| formula | space group | system | method | remark | result | expt. |
|---|---|---|---|---|---|---|
| Nb3N4 | No. 119 | - | r2SCAN | - | D_calc 7.29 g/cc; ΔE vs. competing phases 84 meV/atom; cohesive energy per atom 6.62 eV/atom; density of states at the Fermi level 0.18 per eV per atom | - |
| La3Sn | No. 221 | - | PBE | - | average volume per atom 32.1 Å^3/atom | volume = 33.65 Å³/atom (diffraction) |
| SrInAsO | R3m | - | mBJ | - | calculated mBJ band gap indirectness (E_dir − E_g) 0.00 eV | - |
| ScRhPdSn2 | No. 156 | - | r2SCAN | - | calculated energy gap 0.00 eV | - |
| LuCo3O6 | No. 62 | - | r2SCAN | - | D_calc 7.94 g/cc; ΔE vs. competing phases 13 meV/atom; cohesive energy per atom 5.50 eV/atom | - |
| LaSBr | No. 129 | - | PBE, of the electrons alone | - | refractive index (RI) 2.366; optical birefringence 0.110 | - |
| AgPTe2 | No. 166 | - | r2SCAN+rVV10 | - | formation energy from the elements 0.11 eV/atom | - |
| SrRh2Ga2 | No. 139 | - | PBE | - | calculated energy gap 0.00 eV | - |
| BaZrS3 | No. 140 | - | derived from perturbation theory for the dielectric response (r2SCAN) | - | largest principal refractive index 2.90; largest principal value of Z*(Zr) 7.67 e | - |
| KCd4P3 | R-3m | - | r2SCAN+rVV10 | - | D_calc 5.02 g/cc; ΔE vs. competing phases -32 meV/atom; cohesive energy per atom 2.40 eV/atom | - |
| Al5Si5C6N4 | No. 156 | - | a learned potential, Reuss's bound at 300 K, on a structure that the potential relaxed and DFT didn't | - | K_R (300 K, MLIP) 207.1 GPa | - |
| Zr13Rh7 | P3m1 | - | r2SCAN | - | Fermi velocity v_F 1.25 10⁵ m/s | - |
| TiNi2Ga2 | No. 139 | - | PBE | - | average volume per atom 13.9 Å^3/atom | - |
| RhTe6Br3 | R-3c | - | r2SCAN+D4 | - | formation energy from the elements -0.35 eV/atom | - |
| Ca2Ge2Bi | No. 127 | - | PBEsol | - | logarithmically averaged phonon energy ħω_log 11.3 meV; λ⟨ω²⟩ 58 meV² | - |
| AlSiTe3 | No. 162 | - | optB86b-vdW | - | calculated energy gap 1.02 eV | - |
| Hg4Te3Se | No. 215 | temperature: 300 | scattering in proportion to the density of states in r2SCAN with spin-orbit coupling | - | undoped Seebeck coefficient at 300 K (scattering rate proportional to the DOS) -100 μV K⁻¹ | - |
| MgIn2SnP4 | No. 121 | - | r2SCAN+rVV10 | - | calculated Kane parameter E_p for the transition across the lowest direct bandgap 11.90 eV; calculated blueshift of the optical absorption onset from the electronic band gap 0.06 eV | - |
| BiI2Cl | Immm | - | r2SCAN+D4 | - | m_e* 0.25 m_0 | - |
| Zn2SiO4 | R-3 | - | r2SCAN, of the electrons alone, at long wavelengths | - | optical birefringence 0.031; refractive index (RI) 1.725 | size of the birefringence = 0.02 (rhombohedral), refractive index = 1.72 |
| Ni3PbBiS2 | No. 166 | - | PBEsol | - | phonon-limited resistivity along the most conductive direction at 300 K 15.75 micro-ohm cm; ratio of the largest to the smallest principal resistivity 1.35; ρ_ph(77 K) from Ziman's resistivity formula 3.23 micro-ohm cm; phonon-limited (1/ρ)(dρ/dT) at T = 300 K 0.36 % per K; τ_Drude(300 K) 17.9 fs; PBEsol plasma energy 3.99 eV | - |
| CuHgSCl | Pmma | - | r2SCAN+rVV10 | - | magnetic moment 0.00 μB per atom | - |
| ZnMnF4 | No. 115 | - | r2SCAN+U | - | calculated direct band gap 3.16 eV | - |
| La5DyAl2 | No. 11 | - | linear response in r2SCAN | - | λ_e-ph 0.93 | - |
| CsK2BiF6 | No. 65 | - | HSE06 | - | calculated direct band gap 6.50 eV; D_calc 4.59 g/cc | - |
| ZnAlAsSe | Pmm2 | - | HSE06 | - | formation energy from the elements -0.70 eV/atom | - |
| Re2BeB | P3m1 | - | r2SCAN | - | average volume per atom 11.1 Å^3/atom | - |
| TlPbAcCl6 | No. 44 | - | r2SCAN+rVV10 | without LO-TO splitting | maximum zone-center phonon frequency (no LO-TO splitting) 221 1/cm | - |
| Th3Pd5 | P-62m | - | r2SCAN+rVV10 | - | D_calc 11.81 g/cc; ΔE vs. competing phases -6 meV/atom; cohesive energy per atom 6.03 eV/atom; density of states at the Fermi level 0.52 per eV per atom | - |
| L12 ZrAl3 | - | - | r2SCAN | - | bulk resistivity at room temperature 9.9 micro-ohm cm | ZrAl3 (I4/mmm): resistivity = 17 μΩ cm (293 K) |
| Sr4Pt4GeP3 | No. 146 | - | r2SCAN | - | electrical resistivity due to phonon scattering at 300 K in the direction of highest conductivity, calculated with r²SCAN 211.96 micro-ohm cm; resistivity anisotropy ρ_max/ρ_min (r2SCAN) 1.26; phonon-limited resistivity at 77 K from the Ziman formula (r2SCAN) 36.57 micro-ohm cm; r2SCAN phonon-limited TCR at 300 K 0.365 % per K; Drude relaxation time at 300 K (r2SCAN) 5.2 fs; Drude plasma frequency calculated with r2SCAN 2.04 eV | - |
| DyCrB4 | No. 55 | - | r2SCAN | - | D_calc 7.28 g/cc; ΔE vs. competing phases -119 meV/atom; density of states at the Fermi level 0.04 per eV per atom | - |